Computed values

* wurtzite-stannite Cu2CdGeS4: HSEsol magnetization M 0.00 μB per atom
* cubic Na3SbSe4: HSEsol V/N 25.5 Å^3/atom; vs lab value: volume = 26.38 Å³/atom (diffraction)